Computed values

- CdK₄P₂ [R3̄m, no. 166]: r2SCAN meta-GGA unit-cell edge length a 5.682 Å, unit-cell edge length c 27.10 Å, density 2.174 g/cc, nearest-neighbor distance averaged over all atoms 2.915 Å; vs experiment: a = 5.681 Å (single crystal, single-crystal X-ray diffraction)
- bridgmanite (MgSiO3) [Pnma]: HSE06 hybrid DFT unit-cell edge length a 4.923 Å, b-axis lattice constant 6.888 Å, unit-cell edge length c 4.768 Å, density 4.125 g/cc, nearest-neighbor distance averaged over all atoms 1.831 Å; vs experiment: a = 4.931, b = 6.899, c = 4.778 Å (diffraction, on the paper's own axes), density 4.11 g/cm³ (bridgmanite)
- GaAuSe₂ [I4̄2m, no. 121]: r2SCAN meta-GGA unit-cell edge length a 5.647 Å, unit-cell edge length c 13.40 Å, density 6.598 g/cc, nearest-neighbor distance averaged over all atoms 2.428 Å, avg. distance from Se to its 3 NNs 2.469 Å
- AlGaLa [P6̄m2, no. 187]: DFT (PBEsol) unit-cell edge length a 4.339 Å, unit-cell edge length c 4.375 Å, density 5.484 g/cc, nearest-neighbor distance averaged over all atoms 2.779 Å
- Si4C3Ge [I-42m], +0.5% uniaxial strain along [110]: HSE06 hybrid DFT unit-cell edge length a 4.668 Å, unit-cell edge length c 9.181 Å, density 3.668 g/cc, nearest-neighbor distance averaged over all atoms 1.964 Å, min. Si–1NN distance 1.909 Å, maximum first-shell Si–neighbour separation r_max 1.966 Å
- wurtz-kesterite ZnCu₂SiS₄: HSE06 hybrid DFT unit-cell edge length a 6.147 Å, b-axis lattice constant 6.415 Å, unit-cell edge length c 9.652 Å, density 3.944 g/cc, nearest-neighbor distance averaged over all atoms 2.207 Å, β (conventional cell) 129.5 deg; vs experiment: a = 6.134 Å (synchrotron powder X-ray diffraction, on the paper's own axes); ZnCu2SiS4 (orthorhombic, Pmn21): density 3.964 g/cm³ (calculated from X-ray cell)
- ordered RbKSe₀.₅S₀.₅ [Pmn2₁, no. 31], (010) in-plane biaxial strain of -1%: r2SCAN meta-GGA unit-cell edge length a 5.039 Å, b-axis lattice constant 8.468 Å, unit-cell edge length c 9.537 Å, density 2.939 g/cc, nearest-neighbor distance averaged over all atoms 3.254 Å, min. K–1NN distance 3.147 Å
- CdHg4Te5 [R3m]: r2SCAN meta-GGA unit-cell edge length a 4.650 Å, unit-cell edge length c 56.83 Å, density 7.269 g/cc, nearest-neighbor distance averaged over all atoms 2.844 Å
- ordered MoS₀.₇₅Se₀.₅Te₀.₇₅ [P3m1, no. 156]: r2SCAN+rVV10 unit-cell edge length a 3.336 Å, unit-cell edge length c 26.59 Å, density 6.615 g/cc, nearest-neighbor distance averaged over all atoms 2.546 Å
- ordered CdSe₀.₅Te₀.₅ [R3m, no. 160], under uniaxial strain of -2% in the [0001] direction: r2SCAN meta-GGA unit-cell edge length a 4.517 Å, unit-cell edge length c 21.56 Å, density 5.641 g/cc, nearest-neighbor distance averaged over all atoms 2.696 Å, min. Se–1NN distance 2.643 Å, maximum first-shell Se–neighbour separation r_max 2.707 Å
- CuLuSi [P6₃/mmc, no. 194]: r2SCAN meta-GGA unit-cell edge length a 4.064 Å, unit-cell edge length c 7.282 Å, density 8.501 g/cc, nearest-neighbor distance averaged over all atoms 2.554 Å; vs experiment: a = 4.13, c = 7.04 Å (diffraction)
- SnSi₂ [I4̄m2, no. 119], 6 GPa: r2SCAN meta-GGA unit-cell edge length a 4.010 Å, unit-cell edge length c 17.12 Å, density 4.219 g/cc, nearest-neighbor distance averaged over all atoms 2.434 Å, min. Si–1NN distance 2.358 Å, maximum first-shell Si–neighbour separation r_max 2.521 Å
- ZnAsS3 [C2/m], +1% biaxial strain in the (001) plane: HSE06+D3 unit-cell edge length a 6.133 Å, b-axis lattice constant 10.63 Å, unit-cell edge length c 6.892 Å, density 3.668 g/cc, nearest-neighbor distance averaged over all atoms 2.238 Å, min. Zn–1NN distance 2.572 Å
- ordered ZnS₀.₂Se₀.₆Te₀.₂ [R3m, no. 160]: r2SCAN meta-GGA unit-cell edge length a 4.033 Å, unit-cell edge length c 49.40 Å, density 5.179 g/cc, nearest-neighbor distance averaged over all atoms 2.437 Å
- ordered Ge₀.₅Si₀.₅C [P4̄m2, no. 115], (001) in-plane biaxial strain of +3%: r2SCAN meta-GGA unit-cell edge length a 3.251 Å, unit-cell edge length c 4.366 Å, density 4.488 g/cc, nearest-neighbor distance averaged over all atoms 1.941 Å, min. Ge–1NN distance 1.995 Å, maximum first-shell Ge–neighbour separation r_max 1.995 Å
- IrMo [P4/mmm, no. 123]: r2SCAN meta-GGA unit-cell edge length a 2.749 Å, unit-cell edge length c 3.902 Å, density 16.23 g/cc, nearest-neighbor distance averaged over all atoms 2.749 Å
- Nb₂TaTiC₂ [P3m1, no. 156]: r2SCAN meta-GGA unit-cell edge length a 3.107 Å, unit-cell edge length c 9.886 Å, density 8.815 g/cc, nearest-neighbor distance averaged over all atoms 2.175 Å
- SiS₂ [Pna2₁, no. 33], (001) in-plane biaxial strain of +1.5%: HSE06 hybrid DFT unit-cell edge length a 5.983 Å, b-axis lattice constant 7.995 Å, unit-cell edge length c 5.783 Å, density 2.214 g/cc, nearest-neighbor distance averaged over all atoms 2.130 Å, min. S–1NN distance 2.130 Å; vs experiment: unstrained SiS2 (Ibam): density 2020 kg/m³, or 2.02 g/cm³ (298 K)
- Zr2S3Se [C2/m]: r2SCAN+D3(BJ) unit-cell edge length a 16.02 Å, b-axis lattice constant 3.705 Å, unit-cell edge length c 12.40 Å, density 4.110 g/cc, nearest-neighbor distance averaged over all atoms 2.571 Å, β (conventional cell) 128.3 deg
- PdRb₂F₂Br₂ [Pmm2, no. 25]: r2SCAN meta-GGA unit-cell edge length a 4.001 Å, b-axis lattice constant 6.985 Å, unit-cell edge length c 6.944 Å, density 4.066 g/cc, nearest-neighbor distance averaged over all atoms 2.398 Å, average distance between each Br atom and its closest neighbour 2.392 Å
- ordered LaW₂Si₀.₅Ge₁.₅C [I4mm, no. 107], under uniaxial strain of -1.6% in the [110] direction: r2SCAN meta-GGA unit-cell edge length a 5.960 Å, unit-cell edge length c 11.27 Å, density 10.65 g/cc, nearest-neighbor distance averaged over all atoms 2.342 Å, min. Si–1NN distance 2.500 Å, maximum first-shell Si–neighbour separation r_max 2.582 Å
- TaZrSe₄ [C2/m, no. 12]: r2SCAN+D3(BJ) unit-cell edge length a 6.295 Å, b-axis lattice constant 3.634 Å, unit-cell edge length c 12.40 Å, density 6.886 g/cc, nearest-neighbor distance averaged over all atoms 2.638 Å, avg. distance from Zr to its 6 NNs 2.660 Å
- Li2PtO3 [C2/m], +2.25% uniaxial strain along [100]: r2SCAN meta-GGA unit-cell edge length a 5.312 Å, b-axis lattice constant 8.912 Å, unit-cell edge length c 5.079 Å, density 7.601 g/cc, nearest-neighbor distance averaged over all atoms 2.057 Å, min. Pt–1NN distance 2.028 Å; vs experiment: Li2PtO3 (C2/m): a = 5.184 Å (on the paper's own axes)
- Ga₄ZnP₄S [R3m, no. 160]: HSE06 hybrid DFT unit-cell edge length a 3.860 Å, unit-cell edge length c 47.36 Å, density 4.079 g/cc, nearest-neighbor distance averaged over all atoms 2.345 Å
- Cr3N2 [R-3m]: r2SCAN meta-GGA unit-cell edge length a 2.651 Å, unit-cell edge length c 21.49 Å, density 7.005 g/cc, nearest-neighbor distance averaged over all atoms 1.968 Å, min. N–1NN distance 1.954 Å, maximum first-shell N–neighbour separation r_max 2.023 Å
- ZnMg₂C₃N₆ [C2/m, no. 12], 8 GPa: r2SCAN meta-GGA unit-cell edge length a 5.445 Å, b-axis lattice constant 9.492 Å, unit-cell edge length c 4.802 Å, density 3.256 g/cc, nearest-neighbor distance averaged over all atoms 1.443 Å, min. N–1NN distance 1.217 Å
- ZnSiN₂ [R3̄m, no. 166], 4 GPa: DFT (PBEsol) unit-cell edge length a 2.807 Å, unit-cell edge length c 14.81 Å, density 5.985 g/cc, nearest-neighbor distance averaged over all atoms 1.977 Å, min. N–1NN distance 1.908 Å, maximum first-shell N–neighbour separation r_max 1.908 Å
- Tl2ThSnS4 [P2/m]: r2SCAN meta-GGA unit-cell edge length a 7.294 Å, b-axis lattice constant 4.199 Å, unit-cell edge length c 7.742 Å, density 6.528 g/cc, nearest-neighbor distance averaged over all atoms 2.918 Å, β (conventional cell) 107.8 deg
- hcp Ag [P6₃/mmc, no. 194], (112̄0) in-plane biaxial strain of +1%: r2SCAN meta-GGA (remark: doubtful: the k-mesh, or the interpolation on it, may be too coarse) unit-cell edge length a 2.901 Å, unit-cell edge length c 4.844 Å; vs experiment: unstrained Ag (P63/mmc): a = 2.93, c = 4.79 Å (diffraction)
- ordered Sc₀.₂₅Ga₀.₅Al₀.₂₅N [Pmm2, no. 25], under uniaxial strain of +3% in the [100] direction: r2SCAN meta-GGA unit-cell edge length a 3.321 Å, b-axis lattice constant 6.574 Å, unit-cell edge length c 4.412 Å, density 4.610 g/cc, nearest-neighbor distance averaged over all atoms 1.946 Å, min. Al–1NN distance 1.876 Å
- Fe₂La₂O₃S₂ [I4/mmm, no. 139]: r2SCAN meta-GGA unit-cell edge length a 4.028 Å, unit-cell edge length c 18.01 Å, density 5.701 g/cc, nearest-neighbor distance averaged over all atoms 2.303 Å; vs experiment: a = 4.035, c = 17.824 Å (anti-Sr2MnO2Mn2Sb2 type, tetragonal, 1.8 K, neutron powder diffraction)
- InAlP2 [R3m], +3% biaxial strain in the (11-20) plane: r2SCAN meta-GGA unit-cell edge length a 4.095 Å, unit-cell edge length c 40.71 Å, density 3.518 g/cc, nearest-neighbor distance averaged over all atoms 2.462 Å, min. Al–1NN distance 2.404 Å, maximum first-shell Al–neighbour separation r_max 2.496 Å